Calculated properties

Compound & Space group & System & Functional & Theoretical band gap [eV] & measured \\
\hline
trigonal ordered MoSe1.5Te0.5 & P3m1 & (0001)-plane biaxial strain: +2.4%, cell clamped out of plane & HSE06@PBE & 0.67 & MoSe1.5Te0.5 (alloy, P63/mmc): optical gap 1.42 eV (1 layer, photoluminescence peak) \\
hexagonal Ag3Sb & P-6m2 & (0001)-plane biaxial strain: +2%, cell clamped out of plane & vdW-DF2 & 0.00 & unstrained Ag3Sb (phase not stated): band gap 0 eV (metallic, no gap) \\
cubic PTa & Fm-3m & - & HSE03 & 0.00 & PTa (I41md): band gap 0 eV (metallic, no gap) \\
rhombohedral ordered Ba0.5Sr0.5O & R-3m & +1.5% shear, axes [0001] and [11-20] & HSE06@PBE & 3.97 & - \\
HfTiO4 & P21 & +3% uniaxial strain along [001] & GLLB-SC & 4.58 & HfTiO4 (orthorhombic, Pbcn): optical gap 3.42 eV (nanostructure, nanocrystalline sputtered film, allowed indirect transition, optical transmission) \\
orthorhombic AlGa2N3 & Imm2 & under 8 GPa pressure & r²SCAN & 3.20 & AlGa2N3 (alloy, P63mc): band gap 4.09 eV (film, photoluminescence peak) \\
trigonal ordered ZnSe0.5Te0.5 & P3m1 & uniaxial strain ε = -2.4% along [0001] & HSE06@PBE & 1.43 & unstrained ZnSe0.5Te0.5 (alloy, F-43m): band gap 2.3 eV \\
cubic elpasolite CrF6KRb2 & - & - & HSE06 & 5.87 & - \\